Simulation summary

Within HSE06@PBE, the neutral O vacancy (V(O)) in AgNO2 in Imm2, no. 44 (32 atoms per supercell) (remark: doubtful) is found to have a computed widest gap near the Fermi level of 1.295 eV.
Within vdW-DF-cx, the (010) surface of VNbS4 in Cmmm (16.6 Å film) (remark: doubtful: it includes the strain energy of another functional's geometry) is found to have a surface energy of 0.6 J/m2.
Pd in Fm-3m was studied in revTPSS, where its volume equals 15 Å³/atom. Experimentally, it has a volume of 14.71 Å³/atom (diffraction).
Within PBE+D3(BJ), a freestanding sheet of WSSe in P-3m1, no. 164 (4-layer) is found to have a computed band gap of 0.8 eV. Measurements on WSSe (P3m1) find an optical gap of 1.84 eV (film, 1 layer, photoluminescence band centre).
A (1 0 0) slab of ThCoSi3 in I4mm, no. 107 (6.2-Å-thick slab) was studied in DFT-r2SCAN, where its surface energy equals 1.4 J/m2.
A freestanding sheet of ordered Hf0.5Zr0.5S2 in P2/m, no. 10 (2-layer) was studied in HSEsol, where its computed smallest direct gap equals 1.772 eV.
A (0 0 1) slab of MnP-type VS (5.7-Å-thick slab) was studied in DFT-PBEsol, where its surface energy equals 1.2 J/m2.
Within DFT-PBEsol, a (0 1 0) slab of Na2LaLuS4 in C2/m, no. 12 (10.1-Å-thick slab) is found to have an ionization potential of 4.7 eV.
The (010) surface of Li2AgCl3 in Immm (10.5 Å film) was studied in DFT-HSE06, where its computed smallest direct gap equals 4.639 eV.
Within HSE06@PBE, a freestanding sheet of 1T-SnSSe (2-layer) (remark: doubtful) is found to have an electron affinity of 5.4 eV.
Within DFT-HSE06, a (11-20) slab of Y2ScGaN4 in R3m, no. 160 (6.6-Å-thick slab) is found to have a computed band gap of 2.0 eV.
Within vdW-DF-cx, WV6N7 in R-3, no. 148 is found to have a density of states within about 0.4 eV of the Fermi level of 0.686 states/eV per atom.
A freestanding sheet of Al5GaTe2Se4 was studied in DFT (LDA) (remark: doubtful), where its ionization potential equals 5.9 eV.
Within DFT-r2SCAN, the neutral Ta vacancy (V(Ta)) in TaWMo2N4 in P2/m, no. 10 (32 atoms per supercell) is found to have a mean outward shift of the defect site's first shell of neighbours of 0.004 Å and a largest shift of a host atom of 0.135 Å.
Within DFT-PBE, a neutral Ge-on-W antisite (Ge(W)) (site 1 of 2) in W2GeSiO8 in Pmmm, no. 47 (relative to the pure elements, supercell of 36 atoms) is found to have a formation energy of -0.2 eV.
Within optB88-vdW, a freestanding sheet of ordered MoS0.5Se1.5 in Cm, no. 8 (2-layer) is found to have a hole mass (harmonic mean over directions) of 1.215 m_e.
Within HSE06@PBE, a (1 0 0) slab of ordered AlP0.6As0.4 in Imm2, no. 44 (5.9-Å-thick slab) is found to have a computed band gap of 1.0 eV.
ZrPtS2Se2 in Pm, no. 6 was studied in HSE06@PBE, where its computed band gap equals 0.8 eV.
The (11-20) surface of InScO3 in R3c (5.5 Å film) was studied in DFT-PBE, where its ionization potential equals 6.5 eV.
Within optB88-vdW, a freestanding sheet of 3R-MoSe2 in R3m, no. 160 (3-layer) is found to have a computed band gap of 1.1 eV. In experiments on MoSe2 (R3m), the optical gap is 1.54 eV (nanostructure, 1 layer, photoluminescence).
A sheet of Ta3Cl8 was studied in DFT-PBEsol, where its work function equals 4.1 eV.
A freestanding sheet of C2P2Te was studied in DFT-PBE, where its work function equals 5.3 eV.
Within LAK, RhCo3 in P-6m2 is found to have a magnetic moment of 1.5 μB/atom.
CoPtAl2 in Pmc21, no. 26 was studied in DFT (LDA) (remark: doubtful: it includes the strain energy of another functional's geometry), where its formation energy equals -0.7 eV/atom.
Within HSE06@PBE, ordered Cd0.5Zn0.5As2 in F222, no. 22 is found to have a computed widest gap near the Fermi level of 1.006 eV and a computed gap between filled and empty levels of 1.006 eV.
The neutral Se vacancy (V(Se)) (next to 2 Bi and 4 Sb) in a sheet of BiSb3Se3Te3 (20 atoms per supercell) was studied in DFT-PBEsol, where its height between the outermost atoms equals 7.063 Å, its mean outward shift of the defect site's first shell of neighbours equals -0.123 Å and its largest shift of a host atom equals 0.210 Å.
Within DFT (LDA), the neutral Fe vacancy (V(Fe)) in Fe2Ni in I4/mmm, no. 139 (-0.5% biaxial strain in the (001) plane, 27-atom supercell) is found to have a mean outward shift of the defect site's first shell of neighbours of -0.032 Å and a largest shift of a host atom of 0.106 Å.
A (1 1 1) slab of antifluorite Ir2P (19.4-Å-thick slab) was studied in DFT-PBE, where its density of states within about 0.2 eV of the Fermi level equals 0.377 states/eV per atom.
Within SCAN, a freestanding sheet of AlTe is found to have an electron affinity of 3.2 eV.
The (100) surface of Na4ZrCO6 in C2 (14.0 Å film) was studied in DFT-PBE, where its electron affinity equals 1.5 eV.
A (10-11) slab of Mo2N in R-3m, no. 166 (12.3-Å-thick slab) was studied in rVV10, where its work function equals 4.3 eV. When Mo2N (phase not stated) is measured, the work function is 5.33 eV.
A (0 0 1) slab of B20 RuGe in P213, no. 198 (12.2-Å-thick slab) was studied in PET-OMAD-S (machine-learned potential), where its surface energy equals 1.9 J/m2.